Computed values

1. titanium arsenide (P6₃/mmc, #194), uniaxial strain ε = -1.5% along [11̄00]: LDA+SOC electronic density of states near the Fermi level (within about 0.2 eV) 0.465 states/eV per atom
2. Se (Pm-3m): r²SCAN volume 22 Å³/atom [experimental value: Se (P21/c): volume 28.47 Å³/atom (173 K, diffraction)]
3. Li₂RhGa (F4̄3m, #216), at the lattice parameters of Li₂AuGa: LDA electronic density of states near the Fermi level (within about 0.2 eV) 0.349 states/eV per atom, average vF 7.420 10⁵ m/s
4. InAl₂P₂N (P3m1, #156): PET-MAD-S 1.6 (machine-learned potential) (remark: doubtful: the cell is unstable against strain in DFT) B0 92 GPa
5. TiMoSi₄ (F222, #22): r²SCAN electronic density of states near the Fermi level (within about 0.2 eV) 0.315 states/eV per atom
6. B₂NP (Cm, #8): GFN1-xTB (tight binding) B0 213 GPa
7. rocksalt vanadium carbide (Fm3̄m, #225), (001) biaxial strain, ε∥ = +2%, ε⊥ = 0: r²SCAN min. optical phonon freq. at Γ (imag. as negative) 467.3 cm^-1
8. TeSnO₄ (Cmmm, #65): LDA theoretical bandgap 0.6 eV
9. MgSnO3 (Pm-3m): SCAN heat of formation -1.7 eV atom⁻¹
10. TiTaCo2Si2 (Pmn21), +0.5% uniaxial strain along [001]: AM05 electronic density of states near the Fermi level (within about 0.4 eV) 0.640 states/eV per atom
11. NaCdCoF₆ (P321, #150): r²SCAN magnetic moment 0.1 Bohr magnetons per atom
12. NbSiC₂ (R3m, #160): GGA-PBE volume 12 Å³/atom
13. PtAuNiAl (Pmmm, #47), under 9 GPa pressure: EAM (force field) volume 14 Å³/atom
14. ScSbSe₂Te, ultrathin sheet, under an in-plane biaxial strain of +1%: LDA strain energy 1.352 meV atom⁻¹, mean normal membrane stress (tension positive) 0.919 N/m
15. Mg₂Cd₃SeTe₄ (R3m, #160): PET-OMAD-S+D3(BJ) (machine-learned potential) Voigt–Reuss–Hill shear modulus 11.34 GPa, Hill Young's modulus EH 31.30 GPa, Voigt-Reuss-Hill Poisson ratio ν_VRH 0.380, longitudinal wave velocity of the polycrystalline aggregate 3.370 km/s, speed of sound (shear waves, polycrystal) 1.481 km/s, ΘD (elastic) 157.9 K
16. TaNbCN (R3m, #160): rSCAN electronic density of states near the Fermi level (within about 0.2 eV) 0.274 states/eV per atom, average vF 8.228 10⁵ m/s